MnFe8Pt2Ni (space group Pmm2, No. 25)
functional: PET-OMat-S (machine-learned potential)
V/N: 12.4 Å^3/atom

Hg2PoTe (space group P4/mmm, No. 123)
functional: HSE06 hybrid DFT
V/N: 29.2 Å^3/atom

Pd6AuLi (space group P4/mmm, No. 123)
functional: HISS+SOC
V/N: 14.9 Å^3/atom

Pd8Cd (space group I4/mmm, No. 139)
functional: DFT (PBEsol)
V/N: 14.9 Å^3/atom

CrPt2Zn (space group P4/mmm, No. 123)
functional: DFT (PBEsol)
V/N: 13.8 Å^3/atom

VRuIrSi3 (space group Pmm2)
functional: DFT (PBEsol)
V/N: 15.1 Å^3/atom

C4H12F4O2S2Sn2 (space group P-1), at 4.5 GPa
functional: rVV10
V/N: 9.6 Å^3/atom

SrSc2S3O (space group Cmc2_1, No. 36), (001) in-plane biaxial strain of +1.5%
functional: PET-OMat-S+D3(BJ) (machine-learned potential)
V/N: 19.3 Å^3/atom

La2Co3Ga (space group R-3m, No. 166)
functional: r2SCAN meta-GGA
V/N: 16.9 Å^3/atom

C6H12Se2 (space group P-1), at 0.5 GPa
functional: rVV10
V/N: 9.9 Å^3/atom

Ru2CuAl6 (space group C2/c, No. 15)
functional: HSE06 hybrid DFT
V/N: 16.5 Å^3/atom

LiYBr4 (space group P2/m, No. 10), ε_[010] = -1%, uniaxial
functional: rev-vdW-DF2
V/N: 29.2 Å^3/atom

W2Ru5 (space group R-3m, No. 166)
functional: DFT (PBEsol)
V/N: 14.1 Å^3/atom

Cd2Hg3S3Se2 (space group Imm2, No. 44)
functional: r2SCAN meta-GGA
V/N: 27.2 Å^3/atom

VRe (space group Imma, No. 74)
functional: PET-OMat-S (machine-learned potential)
V/N: 14.1 Å^3/atom

Sc2CrPd9 (space group P4/mmm, No. 123)
functional: PET-OMat-S (machine-learned potential)
V/N: 15.7 Å^3/atom

WMo3TiC5 (space group Amm2, No. 38)
functional: PET-OMat-S (machine-learned potential)
V/N: 10.5 Å^3/atom

A15 Nb3Si (space group Pm-3n, No. 223)
functional: DFT (PBEsol)
V/N: 16.1 Å^3/atom
experimental value: Nb3Si (Pm-3m): volume 18.79 Å³/atom (diffraction)

ScAlPAs (space group Cm, No. 8)
functional: r2SCAN meta-GGA
V/N: 20.9 Å^3/atom

KLaBr4 (space group P4/mmm)
functional: HSE06 hybrid DFT
V/N: 34.7 Å^3/atom

dimanganese nitride (Mn2N) (space group P6_3/mmc, No. 194)
functional: vdW-DF-C09
V/N: 8.6 Å^3/atom

Nb2RuIrO8 (space group Imm2, No. 44), (001) in-plane biaxial strain of +1.5%
functional: DFT-LDA
V/N: 11.0 Å^3/atom

CsCuF6 (space group R-3), +1% biaxial strain in the (10-10) plane
functional: r2SCAN meta-GGA
V/N: 16.6 Å^3/atom

VPt3Se4Te4 (space group P3m1), spins alternating (10-10) planes
functional: rVV10
V/N: 24.2 Å^3/atom

CV2 (space group P-3m1, No. 164), (11-20) in-plane biaxial strain of +1%
functional: GFN1-xTB (tight binding)
V/N: 11.0 Å^3/atom
experimental value: unstrained CV2 (Pbcn): volume 10.99 Å³/atom (diffraction)

chromium mononitride (CrN) (space group I4/mmm, No. 139), ε_[100] = -3%, uniaxial
functional: DFT (PBEsol)
V/N: 8.3 Å^3/atom
experimental value: unstrained CrN (Fm-3m): volume 8.92 Å³/atom (diffraction)

Zr4PSe5 (space group C2/m), +2.4% biaxial strain in the (001) plane
functional: PET-OMat-S (machine-learned potential)
V/N: 24.0 Å^3/atom

MoCo5 (space group Cmmm, No. 65), (100) in-plane biaxial strain of -1.5%
functional: DFT (PBEsol)
V/N: 10.7 Å^3/atom

Hf2AuAl (space group I4/mmm, No. 139)
functional: HSE12
V/N: 18.6 Å^3/atom

IrAlO4 (space group I4_1md, No. 109)
functional: r2SCAN meta-GGA
V/N: 9.8 Å^3/atom

Pb3SnMgTe5 (space group R3m, No. 160)
functional: r2SCAN meta-GGA
V/N: 32.7 Å^3/atom

CuIr7 (space group Fm-3m, No. 225), (001) in-plane biaxial strain of -2%
functional: DFT (PBEsol)
V/N: 13.6 Å^3/atom